When InGaS3 (space group Cmc2_1) is calculated with HSE, the calculated smallest direct band-gap energy E_g,dir is 3.02 eV, the ρ is 3.82 g/cm³ and the ΔE vs. competing phases is 9 meV/atom. As measured, InGaS3 (P61) has a band gap of 2.73 eV (imaging spectroscopic ellipsometry).
When RbYO2 (space group R-3m) is calculated with HSE, the calculated smallest direct band-gap energy E_g,dir is 5.34 eV.